DFT results

Crystal, Symmetry, System, lab value, Theory, Remark, Volume [Å³ per atom]
3C-elemental silver, -, -, volume 16.87 Å³/atom (diffraction), PBE, -, 17.9
Heusler ScCu2In, Fm-3m, -, volume 16.09 Å³/atom (diffraction), PBEsol, -, 15.8
BAlN2, "P-4m2, No. 115", -, -, LDA, -, 7.8
tetragonal lead titanium oxide, -, -, volume 12.63 Å³/atom (diffraction), PBE, doubtful: it relaxed to a cell whose proportions differ from the given one's by over 8%, 14.1
rocksalt sodium bromide, "Fm-3m, No. 225", at 1 GPa, NaBr (Fm-3m) at ambient pressure: volume 26.64 Å³/atom (diffraction), PBEsol, -, 24.8
Ti3Al, P63/mmc, at 4.5 GPa, "Ti3Al (P63/mmc) at ambient pressure: volume 16.72 Å³/atom (300 K, diffraction)", EAM (force field), -, 16.6
mercuric sulfide, "Cmc2_1, No. 36", -, HgS (F-43m): volume 25.05 Å³/atom (diffraction), PBE, -, 27.2
ordered K0.5Li0.5F, "P4/mmm, No. 123", -, -, PBEsol, -, 14.8